{"formula": "Pt2O2SeS", "sg": "Pm", "xc": "r2SCAN+rVV10", "mean atomic volume [Å^3/atom]": 14.6}
{"formula": "tungsten vanadium germanide (WVGe4)", "sg": "F222", "xc": "MACE-MPA-0 (machine-learned potential)", "mean atomic volume [Å^3/atom]": 15.0}
{"formula": "InAs", "sg": "Cmc21", "xc": "PBE", "mean atomic volume [Å^3/atom]": 29.4, "experimental value": "InAs (F-43m): volume = 27.79 Å³/atom (diffraction)"}
{"formula": "α-molybdenum monoboride", "xc": "PBE", "mean atomic volume [Å^3/atom]": 10.4, "experimental value": "volume = 10.23 Å³/atom (diffraction)"}
{"formula": "BaSrCoMnO5", "sg": "Pmmm", "xc": "WC", "mean atomic volume [Å^3/atom]": 12.7}
{"formula": "GeSi2C2Sn", "sg": "Imm2", "xc": "PET-OMat-S (machine-learned potential)", "mean atomic volume [Å^3/atom]": 15.4}
{"formula": "Mg4Sn3SiN8", "sg": "P3m1", "xc": "PET-OMAD-S+D3(BJ) (machine-learned potential)", "mean atomic volume [Å^3/atom]": 12.9}
{"formula": "lithium beryllium arsenide (LiBeAs)", "sg": "P4/nmm", "xc": "PBEsol+D3(BJ)", "mean atomic volume [Å^3/atom]": 13.4, "experimental value": "volume = 14.57 Å³/atom (diffraction)"}
{"formula": "AlB2-type lutetium diboride", "xc": "MACE-MPA-0 (machine-learned potential)", "mean atomic volume [Å^3/atom]": 11.2, "experimental value": "volume = 11.26 Å³/atom (diffraction)"}
{"formula": "Cd2BrCl3", "sg": "Fmm2", "xc": "SevenNet-l3i5+D3(BJ) (machine-learned potential)", "mean atomic volume [Å^3/atom]": 29.8}
{"formula": "silver copper sulfide", "sg": "Pnma", "xc": "PET-OMAD-S (machine-learned potential)", "mean atomic volume [Å^3/atom]": 16.8, "experimental value": "AgCuS (Pmc21): volume = 17.63 Å³/atom (120 K, diffraction)"}
{"formula": "ilmenite-type zinc metagermanate", "xc": "PBE", "mean atomic volume [Å^3/atom]": 10.3}
{"formula": "TaNbRu2", "sg": "P2/m", "xc": "PET-OMat-S (machine-learned potential)", "mean atomic volume [Å^3/atom]": 16.1}
{"formula": "SnGeSb2Te5", "sg": "Cm", "xc": "PET-OMat-S (machine-learned potential)", "mean atomic volume [Å^3/atom]": 33.5}
{"formula": "scandium monogermanide", "sg": "Cmcm", "xc": "PET-OMAD-S (machine-learned potential)", "mean atomic volume [Å^3/atom]": 18.5}
{"formula": "hafnium titanium silicide (HfTiSi2)", "sg": "Pmn2_1", "xc": "PBEsol", "mean atomic volume [Å^3/atom]": 15.7}
{"formula": "CoPdNi intermetallic", "sg": "P3m1", "xc": "PBEsol", "mean atomic volume [Å^3/atom]": 12.0}
{"formula": "BaSrTiSnO6", "sg": "Pmmm", "xc": "rigid-ion Morse (force field)", "mean atomic volume [Å^3/atom]": 13.1}
{"formula": "wurtzite AlAs", "sg": "P63mc", "xc": "PET-MAD-S 1.6 (machine-learned potential)", "mean atomic volume [Å^3/atom]": 23.0, "experimental value": "AlAs (F-43m): volume = 22.67 Å³/atom (diffraction)"}
{"formula": "orthorhombic lanthanum scandate", "xc": "r2SCAN+D3(BJ)-ATM", "mean atomic volume [Å^3/atom]": 13.2, "experimental value": "volume = 13.31 Å³/atom (diffraction)"}
{"formula": "magnesium zinc vanadium fluoride (MgZnV2F10)", "sg": "C2", "xc": "PBEsol", "mean atomic volume [Å^3/atom]": 12.4}
{"formula": "Al2PAs", "sg": "P3m1", "xc": "rVV10", "mean atomic volume [Å^3/atom]": 22.4}
{"formula": "rock-salt tin(II) selenide", "sg": "Fm-3m", "xc": "rev-vdW-DF2", "mean atomic volume [Å^3/atom]": 27.2, "experimental value": "volume = 27.27 Å³/atom (diffraction)"}
{"formula": "Sb3GaSeS3Te2", "sg": "Cm", "xc": "PET-OMat-S+D3(BJ) (machine-learned potential)", "mean atomic volume [Å^3/atom]": 25.7}